First-principles data

| formula | space group | system | lab value | functional | remark | result |
|---|---|---|---|---|---|---|
| MgZnTe2 | P3m1 | - | - | SevenNet-l3i5 (machine-learned potential) | - | bulk elastic modulus 38 GPa |
| wurtzite InSb | - | under uniaxial strain of +3.6% in the [11-20] direction | unstrained InSb (zincblende, F-43m): highest zone-centre phonon 179.6 cm⁻¹ (300 K, polarized micro-Raman) | DFT (PBE) | without LO-TO splitting | ω_max(Γ) 162 cm⁻¹ |
| GeSe | - | two-dimensional crystal, strained +1.5% along both in-plane axes | - | AM05 | - | electron affinity χ 3.45 eV |
| Sr2RuNbO6 | I4/m, tetragonal | +1.5% (001) biaxial strain | - | PBEsol+D3(BJ)-ATM | - | volume per atom 12.4 Å^3/atom |
| NbTa5C6 | P-3m1, trigonal | - | - | DFT (PBE) | doubtful: it includes the strain energy of another functional's geometry | enthalpy of formation -0.68 eV per atom |
| Mn2AlGa2 | Cmmm, orthorhombic | - | - | DFT (PBE) | - | calculated density 6.352 g cm⁻³; ⟨d_NN⟩ 2.601 Å; lattice constant c 2.752 Å; average nearest-neighbor distance at the 2-coordinate Ga site 2.531 Å |
| Re3SSe4Te | Cm, monoclinic | - | - | PBE+D3(BJ) | - | volume per atom 19.9 Å^3/atom |
| zincblende CdSe | - | - | CdSe (P63mc): volume 28.05 Å³/atom (diffraction) | optB88-vdW | - | volume per atom 29.6 Å^3/atom |